Within MACE-MPA-0 (machine-learned potential), ScAl3Se4Te2 (C2) (remark: doubtful: the cell and its end members may not have kept one structure) is found to have a mixing energy relative to Sc2Se2Te and Al2Se2Te in the Immm structure of 12.28 meV per atom.
Within HSE06, cerium nickel phosphide (CeNi2P2) (I4/mmm) (remark: doubtful: the average over energy may be far from the value at the Fermi level itself, and can even change the other way) is found to have a density of states N(E) averaged over approximately EF ± 0.4 eV of 0.502 states/eV per atom.
magnesium titanium bismuth oxide (Mg3Ti5BiO15) (P1) (long dopant–dopant distance) was studied in HSE06, where its computed largest Eg near the Fermi energy equals 2.068 eV, its computed energy gap between occupied and unoccupied states equals 2.068 eV and its E_int of the pair (< 0 for attraction) equals -0.883 eV.
Within PBEsol, the neutral Vac_Co defect in intermetallic MoCoGa (I4mm) (vs. pure elements, 27 atoms/cell) is found to have a defect formation enthalpy ΔHf of 1.28 eV.
Within N12-SX, the PoGa2Se4(100) surface (I4/m) (thickness t = 11.3 Å) is found to have a VBM depth below vacuum of 6.04 eV.
The (100) face of magnesium silver gallium sulfide (Mg2AgGaS4) (I-42m) (thickness t = 11.4 Å) was studied in PBEsol, where its computed smallest direct gap equals 1.641 eV.
Within r2SCAN, the Cl_Se defect (site 1 of 5) in Zn6Se5Te (P3m1) (dopant: Cl, 20%) is found to have a unit-cell edge length a of 4.063 Å, a unit-cell edge length c of 20.60 Å, a mean dopant-site bond length (CN = 4) of 2.658 Å and a change in cell volume per atom of 3.643 %.
Experimentally, HgO (Pnma) has a band gap of 1.9 eV (powder). cinnabar-type mercuric oxide was studied in HSE06, where its computed largest Eg near the Fermi energy equals 2.419 eV and its computed energy gap between occupied and unoccupied states equals 2.419 eV.
Within LDA, Lu substituting for Ba in Ba3Ca3As2P4 (P-62m) (16.7% Lu) is found to have a computed energy gap between occupied and unoccupied states of 0.000 eV.
The Y_Hf defect in hafnium zinc nitride (Hf3Zn3N) (Fd-3m) (1 in every 12 substituted) was studied in HISS (remark: doubtful: the average over energy may be far from the value at the Fermi level itself, and can even change the other way), where its density of states N(E) averaged over approximately EF ± 0.4 eV equals 0.455 states/eV per atom.
Within r2SCAN, the KCrSeTe(11-20) surface (R3m) (thickness t = 5.9 Å) is found to have a computed band-gap energy of 0.00 eV.
Mg substituting for Al (11-fold site) in Cu2Al3 (P-3m1) (1 in 18) was studied in r²SCAN+SOC, where its density of states N(E) averaged over approximately EF ± 0.4 eV equals 0.238 states/eV per atom.
UCu2P2O10 (C2/m) was studied in rVV10+U (remark: doubtful: the moment doesn't fit the electron count, so bands are partly filled on this k-mesh), where its max. atomic spin moment ms equals 0.594 Bohr magnetons.
In the lab, BP (phase not stated) shows a band gap of 2.1 eV (approximate value). wurtzite boron phosphide was studied in r²SCAN+D3(BJ), where its computed largest Eg near the Fermi energy equals 1.136 eV and its computed energy gap between occupied and unoccupied states equals 1.136 eV.
Within HISS, the (101) surface of PdAgSn4 (P4/mmm) (15.1 Å film) is found to have a density of states N(E) averaged over approximately EF ± 0.2 eV of 0.396 states/eV per atom.
lead hafnium tin oxide (Pb2HfSnO6) (R3) was studied in PBEsol, where its computed largest Eg near the Fermi energy equals 2.839 eV and its computed energy gap between occupied and unoccupied states equals 2.839 eV.
Within r²SCANh, the neutral Vac_As defect (site 3 of 4) in Al3As2Sb (Pm) (48 atoms per supercell) is found to have a net μ_spin per cell of 1 Bohr magnetons and a max. atomic spin moment ms of 0.104 Bohr magnetons.
Within HISS, a 2D sheet of bismuth telluride (BiTe2) (C2/m) (1 layer thick) is found to have a computed smallest direct gap of 1.791 eV and a directional harmonic mean hole mass ⟨1/mh*⟩⁻¹ of 0.196 m_0.
The (001) surface of Al2MoO6 (P42/mnm) (12.9 Å film) was studied in HSE06, where its mean nearest-neighbour distance equals 1.842 Å, its film thickness measured between the outermost atomic centers equals 11.35 Å and its shortest interatomic distance equals 1.737 Å.
Within PBEsol, the neutral Cu_i defect in ordered In0.625Ga0.375P0.75Sb0.25 (Fmm2) (32 atoms per supercell) is found to have a maximum host-atom displacement of 0.111 Å.
Within r²SCAN+rVV10, the Zn_Al defect in intermetallic LaCo4Al (P-6m2) (1 in every 6 substituted) is found to have a ΔE_sub of 0.45 eV.
Experiment gives NaMnCl3 (R-3) a volume of 23.36 Å³/atom (diffraction). Within SevenNet-0 (machine-learned potential), ilmenite-type sodium manganese trichloride is found to have a mean atomic volume of 24.0 Å3/atom.
Within HSE06, niobium sulfide (Nb3S4) (P63/m) is found to have a density of states N(E) averaged over approximately EF ± 0.4 eV of 0.314 states/eV per atom.
Within PBEsol, the intermetallic FeCoPd2(100) surface (I4/mmm) (thickness t = 3.7 Å) is found to have a mean nearest-neighbour distance of 2.428 Å, a film thickness measured between the outermost atomic centers of 1.919 Å and a shortest interatomic distance of 2.362 Å.
Within r²SCAN+D3(BJ), BiSeI (P21/m) is found to have a CBM effective mass of 0.26 m_0.
P substituting for C in Mo2BC (Cmcm) (1 in 8) was studied in r2SCAN, where its unit-cell edge length a equals 3.142 Å, its cell length b equals 17.50 Å, its unit-cell edge length c equals 3.100 Å, its mean dopant-site bond length (CN = 6) equals 2.368 Å and its change in cell volume per atom equals 3.085 %.
Within r2SCAN, In2Al3P3S3 (Pmm2) is found to have a computed band-gap energy of 1.78 eV.
Within r²SCAN+D3(BJ), the (100) face of barium silver copper antimonide (BaAgCuSb2) (P4/nmm) (thickness t = 4.7 Å) is found to have a density of states N(E) averaged over approximately EF ± 0.2 eV of 0.409 states/eV per atom.
Within PBEsol, the intermetallic CrPd2Au6(010) surface (C2/m) (thickness t = 7.9 Å) (remark: not the ground state) is found to have a magnetic moment of 0.47 μB/atom.
Within B1WC, the Ti_Mo defect (site 2 of 2) in zinc molybdenum oxide (Zn3Mo2O9) (P21/m) (1 in every 4 substituted) (remark: doubtful: the moment doesn't fit the electron count, so bands are partly filled on this k-mesh) is found to have a computed largest Eg near the Fermi energy of 2.882 eV, a computed energy gap between occupied and unoccupied states of 0.000 eV, a net μ_spin per cell of 1.001 Bohr magnetons and a max. atomic spin moment ms of 0.550 Bohr magnetons.
Within PET-OMAD-S (machine-learned potential), intermetallic CaCuSn (P-62m) is found to have a heat of formation of -0.41 eV per atom.
The (110) surface of RhCu4Al5 (P4/m) (4.6 Å film) was studied in r2SCAN, where its mean nearest-neighbour distance equals 2.467 Å, its film thickness measured between the outermost atomic centers equals 3.432 Å and its shortest interatomic distance equals 2.456 Å.